Q: What does DFT (PBEsol) give for antiperovskite Ca$_3$OSn [Pm$\bar{3}$m, No. 221]?
A: The volume per atom is 21.8 Å³/atom.
In the lab, it shows a volume of 22.59 Å³/atom (diffraction).

Task: estimate the DFT (PBE) result for the (0001) surface of Hf3Sb [P63/mmc] (5.1 Å film).
Answer: surface energy 1.19 J/m2

Task: estimate the DFT (r2SCAN) result for the (100) surface of HfNiSi2 [Pmn21] (7.7 Å film).
Answer: average DOS within approximately ±0.2 eV of the Fermi level 0.348 states/eV per atom

Q: What does DFT (PBEsol) give for the (010) face of orthorhombic Ge$_3$Si$_2$Sn [Imm2, No. 44] (6.1 Å film with H-terminated surfaces)?
A: The nucleus-to-nucleus film thickness excluding hydrogen atoms is 4.215 Å and the d$_{min}$ (non-H atoms only) is 2.384 Å.

Task: estimate the HSE06@PBE result for the (100) face of anatase HfO$_2$ (slab thickness = 4.0 Å).
Answer: calculated VBM–CBM gap 5.93 eV
Measurements on bulk HfO2 (phase not stated) find a band gap of 5.65 eV (300 K).

Task: estimate the DFT (PBEsol) result for the (001) face of epsilon-NTi$_2$ [P4$_2$/mnm, No. 136] (slab thickness = 7.6 Å).
Answer: work function 3.22 eV

Q: What does DFT (PBEsol) give for the (001) face of monoclinic GeSiZr [C2/c, No. 15] (slab thickness = 11.3 Å)?
A: The mean nearest-neighbour distance is 2.616 Å, the z$_{max}$ − z$_{min}$ of the slab's atomic positions is 9.224 Å and the minimum atomic pair distance r$_{min}$ is 2.462 Å.

Task: estimate the DFT (PBE) result for an atomically thin sheet of rhombohedral NbSTe [R3m, No. 160] (3-layer).
Answer: average DOS within approximately ±0.2 eV of the Fermi level 0.851 states/eV per atom